PET-MAD-S 1.6 (machine-learned potential) predicts that Al4NPSb2 (space group R3m) has an enthalpy of formation of -0.25 eV atom⁻¹.
PET-MAD-S 1.6 (machine-learned potential) gives LuNiIn2 (space group Cmcm) a cell volume per atom of 19.6 Å³/atom.
TASK predicts that NaLi2CrO4 (space group I-42m) (at 5 GPa) has an average DOS within approximately ±0.2 eV of the Fermi level of 0.507 states/eV per atom, a spin polarisation near the Fermi level of 100 % and a maximum site-projected spin moment of 1.113 μ_B.
PBEsol predicts that CaCu2Sn2 (space group C2/m) has a θ_D from the mean sound velocity of 265.7 K.
EV93 predicts that BaNb2O6 (space group Pmma) (biaxially strained by +0.8% in the (010) plane) has a calculated band gap E_g of 2.06 eV. Experiment gives unstrained BaNb2O6 (C2221) a band gap of 3.84 eV (powder, diffuse reflectance).
MGGAC gives SrHfSb2O8 (space group P-3) (on the lattice of SrHfP2O8) an electron band mass of 0.44 m_e.
PET-OMAD-S (machine-learned potential) gives Y3ScO6 (space group R3) (uniaxial strain ε = +1.6% along [0001]) a cell volume per atom of 13.6 Å³/atom.
LDA gives ordered GeSSe0.5Te0.5 (space group Cm) (at 1 GPa) an average DOS within approximately ±0.2 eV of the Fermi level of 0.327 states/eV per atom.
HSE06 gives ordered Ba0.25Sr0.75O (space group Cmmm) a calculated smallest direct gap of 4.187 eV.
PBEsol predicts that Sc5Ga4 (space group C2/m) has an average DOS within approximately ±0.2 eV of the Fermi level of 0.746 states/eV per atom, a Voigt–Reuss–Hill shear modulus of 36.09 GPa, an E_VRH of 93.74 GPa, a ν_VRH of 0.299, a longitudinal sound velocity v_l (polycrystalline) of 5.072 km s⁻¹ and an aggregate shear-wave velocity V_S of 2.717 km s⁻¹.
HSEsol gives In4Al2P5As (space group P3m1) (biaxially strained by +1.6% in the (0001) plane, cell otherwise fixed) a calculated band gap E_g of 1.36 eV.
PBEsol predicts that Mn7Fe2O6 (space group C2/m) (fixed Mn7Ga2O6 cell) has a net magnetization of 1.47 μB per atom.
vdW-DF-cx predicts that Ir3NiSi2 (space group Ibam) has a calculated band gap E_g of 0.00 eV.
r²SCAN+rVV10 gives CuCoSnTe4 (space group Imma) an average DOS within approximately ±0.4 eV of the Fermi level of 0.373 states/eV per atom.
HSE06+D3(BJ) predicts that C26H16Se2 (space group P2/c) has a calculated band gap E_g of 3.07 eV.
PBEsol+DMFT gives Nb2CSe2 (space group R-3m) (initial structure: R-3m) a largest local d moment surviving at long times in the paramagnet of 0.000 μ_B, a maximum short-time (τ = 0) d-shell moment of 1.671 μ_B and a quasiparticle mass renormalization of 1.054.
HSE06+D3(BJ) predicts that SnS2O6 (space group P-3m1) has an onset energy of strong light absorption (abs. coeff. 10/μm) of 4.615 eV, an optical reflectance for 589 nm light of 7.728 %, a RI at 589 nm of 1.770, an extinction coefficient κ (λ = 589 nm) of 0.000, a RI at 193 nm of 1.572 and an extinction coefficient κ (λ = 193 nm) of 0.168.
r2SCAN predicts that Ta3WTi2C6 (space group P-3m1) (-0.5% uniaxial strain along [11-20]) has a lattice parameter a of 3.116 angstrom, a cell parameter along the c axis of 15.25 angstrom, a density of 11.62 g/cc, a mean NN distance of 2.190 angstrom, a minimum distance from Ti to its nearest neighbors of 2.185 angstrom and a d_max from Ti to its first coordination shell of 2.202 angstrom.
PET-OMat-S+D3(BJ) (machine-learned potential) predicts that AgZnNbO4 (space group I-4) (biaxially strained by -0.75% in the (001) plane) has a strain-induced change in total energy of 0.157 meV atom⁻¹ and a mean in-plane normal stress in the tension-positive convention of -0.193 GPa.
HSE06 predicts that Rb3NbO8 (space group I-42m) has an elastic constant C33 of 35.84 GPa, an elastic constant C44 of 10.27 GPa, a ν_VRH of 0.302, a longitudinal sound velocity v_l (polycrystalline) of 3.489 km s⁻¹, an aggregate shear-wave velocity V_S of 1.859 km s⁻¹ and a θ_D from the mean sound velocity of 239.2 K.
PET-MAD-S 1.6 (machine-learned potential) gives Zr4NbCN4 (space group R3m) (biaxially strained by +3.6% in the (0001) plane) a cell volume per atom of 12.6 Å³/atom.
HISS gives C6H4S4 (space group P21/c) (at 6 GPa) a calculated smallest direct gap of 2.005 eV and a hole effective mass (harmonic mean over directions) of 1.360 m_e.
PBEsol gives NaAgMnTe2 (space group Cm) (remark: doubtful) an electron band mass of 2.19 m_e.
PBEsol predicts that In6N5As (space group P31m) (uniaxial strain ε = -2.4% along [11-20]) has a strain-induced change in total energy of 3.908 meV atom⁻¹ and a σ_uniaxial (tensile > 0) of -2.963 GPa.
PET-MAD-S 1.6+D3(BJ) (machine-learned potential) predicts that PoSbBr (space group P3m1) has an incompressibility of 29 GPa.
PBEsol predicts that Sn3Ge3Pb2 (space group R3m) has an average DOS within approximately ±0.2 eV of the Fermi level of 0.134 states/eV per atom.
vdW-DF2 predicts that wolframite-type InTaO4 (uniaxial strain ε = -1% along [100]) has a calculated band gap E_g of 3.62 eV.
r²SCANh predicts that ordered In0.5Al2.5BN4 (space group P3m1) has a calculated band gap E_g of 2.10 eV.
B1WC gives BiSbS4 (space group P-1) a calculated band gap E_g of 1.56 eV.
PET-MAD-S 1.6 (machine-learned potential) predicts that La4RhAg3 (space group Pmm2) has a cell volume per atom of 27.3 Å³/atom.
r2SCAN predicts that Ir8Te5S7 (space group P1) (+1.2% biaxial strain in the (001) plane) has a d_max from Te to its first coordination shell of 2.645 angstrom and an ε_⊥ (normal to the (001) plane) of -0.707 %.
r2SCAN predicts that ordered La2Y2Sn0.5Ge1.5S (space group Amm2) has a cell volume per atom of 29.2 Å³/atom.